Calculated properties

At the PET-OMAD-S (machine-learned potential) level, SrHfCu8Ge2 [Cmmm] (-0.8% biaxial strain in the (010) plane) shows a volume per atom of 14.4 Å^3/atom.

According to DFT (PBEsol), Ga₂Co₆Mn₃Si [I4/mmm] ((001) in-plane biaxial strain of -1%) has a volume per atom of 10.9 Å^3/atom.

At the MEAM (force field) level, Ni [Im-3m] shows a volume per atom of 10.9 Å^3/atom. Experimentally, Ni (Fm-3m) has a volume of 10.94 Å³/atom (diffraction).

According to DFT (PBE), AlGaO₃ [R3c] has a volume per atom of 9.4 Å^3/atom.

At the PET-MAD-S 1.6 (machine-learned potential) level, Ge5Si9 [R3m] (-0.5% biaxial strain in the (10-10) plane) shows a volume per atom of 20.9 Å^3/atom.

According to MACE-MPA-0 (machine-learned potential), ScInAl2N4 [I-4] (+2% biaxial strain in the (001) plane) has a volume per atom of 12.8 Å^3/atom.

At the MACE-MPA-0+D3(BJ) (machine-learned potential) level, KBiS₂ (potassium bismuth sulfide) [Imma] shows a volume per atom of 25.5 Å^3/atom. When KBiS2 (R-3m) is measured, the volume is 27.18 Å³/atom (293 K, diffraction).

At the PET-OMAD-S (machine-learned potential) level, PtTiSi₂ [Pmmm] (remark: doubtful: it relaxed to a cell whose proportions differ from the given one's by over 8%) shows a volume per atom of 13.8 Å^3/atom.

According to rigid-ion Morse (force field), Ba2ZrTiO6 [P4mm] (-2% biaxial strain in the (001) plane) (remark: doubtful) has a volume per atom of 13.4 Å^3/atom.

According to r2SCAN meta-GGA, NbZr3O8 [I4/mmm] (at 1.5 GPa) has a volume per atom of 10.7 Å^3/atom.

At the PET-OMat-S (machine-learned potential) level, Al₄Fe₂Be₅ [C2/m] ((001) in-plane biaxial strain of -1.2%) shows a volume per atom of 11.1 Å^3/atom.

At the optB88-vdW level, GaIn₂AsSb₂ [P3m1] shows a volume per atom of 32.5 Å^3/atom.

According to DFT-LDA, PbGe₃Se₄ [Pm] ((001) in-plane biaxial strain of -1.5%) has a volume per atom of 22.6 Å^3/atom.

At the DFT (PBE) level, BaSc4Si3 [P4/mmm] shows a volume per atom of 23.8 Å^3/atom.

At the DFT (PBEsol) level, NiMnSb [I-4m2] (remark: not the ground state) shows a volume per atom of 16.5 Å^3/atom. In experiments on NiMnSb (F-43m), the volume is 17.16 Å³/atom (diffraction).

According to r2SCAN meta-GGA, GeSiO₄ [P6₃mc] has a volume per atom of 18.7 Å^3/atom.

At the MACE-MPA-0 (machine-learned potential) level, HgSiNAs [P3m1] shows a volume per atom of 19.3 Å^3/atom.

At the SevenNet-l3i5 (machine-learned potential) level, Sn₂CaBaO₆ [P4/mmm] shows a volume per atom of 14.1 Å^3/atom.

At the DFT-LDA level, Sr2ZrTiO6 [P4/mmm] shows a volume per atom of 12.7 Å^3/atom.

At the revPBE level, c-boron phosphide shows a volume per atom of 12.0 Å^3/atom. Experimentally, BP (F-43m) has a volume of 11.77 Å³/atom (diffraction).

At the PBE+rVV10L level, ZrV [Pm-3m] shows a volume per atom of 18.8 Å^3/atom.

According to DFT (PBE), B₃N₂As [Imm2] has a volume per atom of 8.3 Å^3/atom.

According to DFT (PBE), HfZrGe2O8 [P2] (-1% biaxial strain in the (100) plane) has a volume per atom of 12.8 Å^3/atom.

According to vdW-DF, MnCrP₂S₆ [C2] ((001) in-plane biaxial strain of +1%) has a volume per atom of 21.8 Å^3/atom.